Simulation summary

[PET-OMat-S (machine-learned potential)] YSc2In2N5 in R3m: bulk modulus K = 170 GPa
[PET-OMat-S (machine-learned potential)] LaO in Fm-3m: bulk modulus K = 120 GPa
[rev-vdW-DF2] MoSnTe4 in P3m1: bulk modulus K = 27 GPa
[MACE-MPA-0 (machine-learned potential)] Cr2HfCN2 in P3m1: bulk modulus K = 171 GPa
[GFN1-xTB (tight binding)] PbSi3CGe3 in Pmm2: bulk modulus K = 82 GPa
[PBEsol] cubic cadmium(II) selenide in F-43m: bulk modulus K = 52 GPa; vs observed: CdSe (P63mc): bulk modulus 53.4 GPa
[r2SCAN] BaMgSi in P4/nmm: bulk modulus K = 37 GPa
[PET-MAD-S 1.6 (machine-learned potential)] delta-TiH2 in Fm-3m (remark: doubtful: the cell is unstable against strain in DFT): bulk modulus K = 116 GPa; vs observed: TiH2 (I4/mmm): bulk modulus 146 GPa (powder, synchrotron X-ray diffraction in a diamond anvil cell to 34 GPa)
[PBEsol] MoCo3 in Pm-3m, with the lattice vectors of NbCo3: bulk modulus K = 242 GPa
[MACE-MPA-0 (machine-learned potential)] Pb2TiSiO6 in Fm-3m: bulk modulus K = 187 GPa
[MACE-MPA-0+D3(BJ) (machine-learned potential)] Pb2TiSnO6 in Fm-3m: bulk modulus K = 169 GPa
[r2SCAN] copper (Cu): bulk modulus K = 164 GPa; vs observed: bulk modulus 139 GPa (fcc, synchrotron powder XRD under pressure)
[PET-MAD-S 1.6+D3(BJ) (machine-learned potential)] BiAsSeTe2 in R3m: bulk modulus K = 33 GPa
[rigid-ion Morse (force field)] ZrGe2SiO8 in Pmmm: bulk modulus K = 283 GPa
[PET-OMat-S (machine-learned potential)] NbSiC2 in P63mc: bulk modulus K = 184 GPa
[PET-OMat-S (machine-learned potential)] ScHfFe4 in F-43m: bulk modulus K = 111 GPa